First-principles data

Cu$_{9}$Mn$_{2}$Hf$_{3}$P$_{7}$ (#38) by DFT (PBE) => V/N 13.9 Å³/atom
Sn3PbS4 (Pm-3m) by PET-OMAD-S (machine-learned potential) => V/N 24.1 Å³/atom
β-tridymite silicon dioxide (#194) by PET-OMat-S (machine-learned potential) => V/N 17.3 Å³/atom; vs experiment: volume 15.23 Å³/atom (diffraction)
rock salt NaCl (#225) by DFT (r2SCAN) (remark: doubtful) => V/N 21.7 Å³/atom; vs experiment: volume 22.43 Å³/atom (298 K, diffraction)
Pd$_{4}$GeSi$_{3}$ (#6) by PET-OMat-S (machine-learned potential) => V/N 15.5 Å³/atom
BP (boron phosphide) (#194), uniaxial strain ε = +1% along [1-100] by vdW-DF-cx => V/N 15.9 Å³/atom; vs experiment: unstrained BP (F-43m): volume 11.77 Å³/atom (diffraction)
CoAsP$_{3}$ (#15) by DFT (PBE) => V/N 16.0 Å³/atom
ZrHfSrEuO$_{6}$ (#216), external pressure of 4 GPa by MACE-MPA-0+D3(BJ) (machine-learned potential) => V/N 13.9 Å³/atom
tetradymite-type Sb2SeTe2 (R-3m), +2.4% uniaxial strain along [0001] by DFT-LDA => V/N 29.9 Å³/atom; vs experiment: unstrained Sb2SeTe2 (R-3m): volume 30.32 Å³/atom (302 K, diffraction)
NiCo$_{3}$Si$_{4}$ (#146), uniaxial strain ε = +3% along [1-100] by DFT (PBE) => V/N 11.1 Å³/atom
Pd (palladium) (#225) by DFT (PBE) => V/N 15.3 Å³/atom; vs experiment: volume 14.75 Å³/atom (diffraction)
MnLaSi$_{2}$ (#63), under biaxial strain of -1% in the (100) plane by PET-OMat-S (machine-learned potential) => V/N 18.3 Å³/atom; vs experiment: unstrained MnLaSi2 (Cmcm): volume 18.86 Å³/atom (293 K, diffraction)
TiSn3Se8 (P-3m1), -2% uniaxial strain along [1-100] by PBE+D3(BJ) => V/N 24.3 Å³/atom
Ni$_{4}$Pd$_{4}$CoFe$_{3}$ (#25), under biaxial strain of -0.8% in the (001) plane by MACE-MPA-0 (machine-learned potential) => V/N 12.8 Å³/atom
CsGeI$_{3}$ (caesium germanium iodide) (#160), under biaxial strain of +1% in the (11-20) plane by DFT (PBEsol) => V/N 42.0 Å³/atom; vs experiment: unstrained CsGeI3 (R3m): volume 42.79 Å³/atom (293 K, diffraction)
In2Al3NP4 (R3m) by SevenNet-0 (machine-learned potential) => V/N 20.6 Å³/atom